MACE-MPA-0 (machine-learned potential) run on Al1 In2 Ti3 in P4/mmm finished: formation energy from the elements = -0.24 eV/atom
DFT-LDA run on Al1 Sb1 Se3 in R3m finished: electron effective mass m* = 0.29 m0
evGW0@r2SCAN run on Ag1 Li1 O2 in C2/c finished: calculated minimum direct band gap = 3.220 eV
r2SCAN+D3(BJ)-ATM run on cubic perovskite cesium magnesium chloride in Pm-3m finished: calculated E_gap = 5.03 eV; vs experimental value: CsMgCl3 (P63/mmc): band gap 8.5 eV